Calculated properties

## monoclinic ZrGe2Si3N8 in Cc, neutral antisite Si on the Ge sublattice (SiGe) (site 2 of 2), periodic cell with 28 atoms
LDA results
calculated largest energy gap near the Fermi level: 2.941 eV
calculated highest occupied to lowest unoccupied eigenvalue gap: 2.941 eV

## CaAl2Te4 in Cccm, As substituting for Te (site 2 of 2), 1 in 16
r²SCAN results
calculated largest energy gap near the Fermi level: 1.702 eV
calculated highest occupied to lowest unoccupied eigenvalue gap: 0.000 eV

## monoclinic ordered CuGaSe0.5Te1.5 in C2, Zn-on-Ga substitution (ZnGa), 1 in every 8 substituted
GGA-PBEsol results
calculated largest energy gap near the Fermi level: 0.316 eV
calculated highest occupied to lowest unoccupied eigenvalue gap: 0.000 eV

## orthorhombic ordered In0.5Al0.5P in Aem2, neutral Al self-interstitial (Al_{i}), periodic cell with 32 atoms
r2SCAN+rVV10 results
calculated largest energy gap near the Fermi level: 0.889 eV
calculated highest occupied to lowest unoccupied eigenvalue gap: 0.000 eV
measured: In0.5Al0.5P (alloy, F-43m): smallest direct gap = 2.69 eV (film, 5 K)

## monoclinic InAl2BP4 in C2, Ga-on-B substitution (GaB), 1 in every 6 substituted
GGA-PBEsol results
calculated largest energy gap near the Fermi level: 0.542 eV
calculated highest occupied to lowest unoccupied eigenvalue gap: 0.542 eV

## monoclinic Sc2MnS4 in C2/m
mBEEF results
calculated largest energy gap near the Fermi level: 1.463 eV
calculated highest occupied to lowest unoccupied eigenvalue gap: 1.463 eV

## Ca4PdN2 in Cmcm, Sr substituting for Ca (4-fold site), 1 in 16
DD-r2SCANH results
calculated largest energy gap near the Fermi level: 1.056 eV
calculated highest occupied to lowest unoccupied eigenvalue gap: 1.056 eV

## In7P3As4 in Imm2, neutral As-on-In antisite (site 2 of 4), 28-atom cell
r2SCAN+rVV10 results
calculated largest energy gap near the Fermi level: 0.238 eV
calculated highest occupied to lowest unoccupied eigenvalue gap: 0.238 eV

## monoclinic MgO8Cl2 in P2_1/c, Se-on-Cl substitution (SeCl), 1 in every 8 substituted
HSEsol results
remark: doubtful: the cell isn't fully relaxed
calculated largest energy gap near the Fermi level: 4.455 eV
calculated highest occupied to lowest unoccupied eigenvalue gap: 2.433 eV
total spin magnetic moment of the cell: 1 μB
largest atomic spin magnetic moment: 0.704 μB

## cubic scandium trifluoride in Pm-3m, Sn-on-Sc substitution (SnSc), 1 in every 8 substituted
B1WC results
calculated largest energy gap near the Fermi level: 4.298 eV
calculated highest occupied to lowest unoccupied eigenvalue gap: 0.929 eV
total spin magnetic moment of the cell: 0.999 μB
largest atomic spin magnetic moment: 0.483 μB

## haydeeite (MgH6Cu3O6Cl2)
HISS results
remark: doubtful
calculated largest energy gap near the Fermi level: 4.909 eV

## Ga3Al3PAs5 in Pmm2, neutral Ga-on-As antisite (next to 4 Al), 24-atom cell
HSE results
remark: doubtful: the moment doesn't fit the electron count, so bands are partly filled on this k-mesh
calculated largest energy gap near the Fermi level: 0.386 eV
calculated highest occupied to lowest unoccupied eigenvalue gap: 0.000 eV
total spin magnetic moment of the cell: 1.5 μB
largest atomic spin magnetic moment: 0.281 μB